Task: estimate the DFT (PBEsol) result for LiBi2 in Cmcm.
Answer: ΔHf -0.20 eV atom⁻¹

Q: What does PBE+D3(BJ) give for Hf3S3Te2Se in P31m, trigonal (remark: doubtful)?
A: The density of states within about 0.2 eV of the Fermi energy is 0.098 states/eV per atom.

Task: estimate the RPBE result for MgTe3(100) surface in P-42_1m, tetragonal (film thickness 11.7 Å) (remark: doubtful: the cells may differ in a second way, such as a distortion that only some of them made, so their differences needn't come from the stated change).
Answer: E_vac − E_CBM 4.10 eV

Task: estimate the TPSS result for the (110) surface of GaSb (gallium(III) antimonide) (film thickness 17.6 Å).
Answer: ionization energy 4.46 eV
Experimentally, it has an ionisation energy of 4.91 eV ((110) face).

Task: estimate the PBE+U result for Ga3FeO6 in R3.
Answer: largest on-site spin moment 4.201 Bohr magnetons

Task: estimate the DFT (PBE) result for a substitutional manganese impurity at the cadmium site in cinnabar cadmium(II) telluride (16.7% Mn substitution).
Answer: net spin magnetisation per cell 5 Bohr magnetons and largest on-site spin moment 4.227 Bohr magnetons

Task: estimate the r2SCAN meta-GGA result for an ultrathin sheet of r-boron nitride in R3m, rhombohedral (3-layer stack) (remark: doubtful).
Answer: E_vac − E_CBM 1.06 eV
In experiments on BN (cubic, F-43m), the electron affinity is -0.3 eV.

Task: estimate the GFN1-xTB (tight binding) result for SnGeSi8C10 in Pm, monoclinic.
Answer: V/N 11.6 Å³ per atom